SrNi<sub>2</sub>P<sub>2</sub> [I4/mmm] by r2SCAN → formation energy -0.87 eV/atom
anatase-type zirconium dioxide by r2SCAN (remark: doubtful: it includes the strain energy of another functional's geometry) → formation energy -3.72 eV/atom [measured: ZrO2 (phase not stated): formation enthalpy -1101.3 kJ/mol (298 K)]
BaCuSeF [P4/nmm] by r2SCAN → formation energy -2.27 eV/atom
Li<sub>3</sub>VSSe<sub>3</sub> [R3m] by HSE06 → formation energy -1.13 eV/atom
C<sub>10</sub>H<sub>9</sub>IN<sub>2</sub>O [P-1] by rVV10 → formation energy -0.14 eV/atom
Ga4Sb3PS4 [Cm] by PBEsol → formation energy -0.35 eV/atom
Ru<sub>2</sub>Co<sub>2</sub>Cu [I4mm] by PBEsol → formation energy 0.20 eV/atom
PdRu<sub>8</sub> [I4/mmm] by PBEsol → formation energy 0.12 eV/atom
La<sub>3</sub>LuNi<sub>4</sub>Sn<sub>2</sub> [Amm2] by r2SCAN → formation energy -0.53 eV/atom
Hf<sub>3</sub>TaSiGe [Ama2] by PBEsol → formation energy -0.69 eV/atom
Nb<sub>2</sub>GaSi [P6<sub>3</sub>/mmc] by MS-PBEl (remark: doubtful: it includes the strain energy of another functional's geometry) → formation energy -0.16 eV/atom
Y<sub>4</sub>PdO<sub>7</sub> [C2/m] by PBEsol → formation energy -3.10 eV/atom
SrReF<sub>6</sub> [R-3] by PBEsol → formation energy -2.75 eV/atom
Cd<sub>5</sub>CuO<sub>6</sub> [P31m] by HSE06 (remark: doubtful: it includes the strain energy of another functional's geometry) → formation energy -0.91 eV/atom
RhPdNi2Ga2 [P4mm] by BEEF-vdW → formation energy -0.38 eV/atom
WReS<sub>4</sub> [P-3m1] by LDA (remark: doubtful: it includes the strain energy of another functional's geometry) → formation energy -0.74 eV/atom
Ag<sub>3</sub>POTe<sub>3</sub> [Cm] by MACE-MPA-0 (machine-learned potential) → formation energy -0.29 eV/atom
Cs<sub>3</sub>O<sub>4</sub>F [I4/mmm] by r2SCAN → formation energy -1.33 eV/atom
Sc<sub>3</sub>Au<sub>2</sub>Zn<sub>2</sub>Sn<sub>2</sub> [Cm] by r²SCAN+SOC → formation energy -0.64 eV/atom
ScHf<sub>2</sub>As [Cmcm] by r²SCAN+D3(BJ) → formation energy -0.74 eV/atom
Ti<sub>2</sub>Co<sub>3</sub>Mg<sub>2</sub> [R3m] by SevenNet-l3i5 (machine-learned potential) → formation energy 0.05 eV/atom
VMo2Se4Te2 [P3m1] by r²SCAN+rVV10 → formation energy -0.60 eV/atom
zinc(II) selenide [P6<sub>3</sub>/mmc] by RPA@r²SCAN → formation energy -0.60 eV/atom [measured: ZnSe (F-43m): formation enthalpy -164 kJ/mol, or -0.8499 eV/atom (experimental value from handbooks)]
lead cobalt tungstate [C2/m] by r2SCAN → formation energy -1.70 eV/atom